A15 V3Ga [Pm-3n] by AM05 -> cell volume per atom 13.1 Å³ per atom
CaYPt$_{4}$Zn$_{2}$ [P$\bar{6}$m2] by optB88-vdW -> cell volume per atom 19.0 Å³ per atom
Pd$_{4}$SO$_{3}$ [I$\bar{4}$2m] by GGA-PBEsol -> cell volume per atom 13.6 Å³ per atom
YHf2Rh3 [P4/mmm] by HSEsol -> cell volume per atom 17.8 Å³ per atom
Hf$_{2}$WIn [P4/mmm] by AM05 -> cell volume per atom 19.5 Å³ per atom
chalcopyrite ZnSiP2 [I-42d] by r²SCAN+D3(BJ)-ATM -> cell volume per atom 18.7 Å³ per atom
GeS$_{2}$ [I4$_{1}$/amd] by LDA -> cell volume per atom 19.6 Å³ per atom; vs observed: GeS2 (I-42d): volume 22.88 Å³/atom (diffraction)
LiTiPtAl [F$\bar{4}$3m] by LDA -> cell volume per atom 13.7 Å³ per atom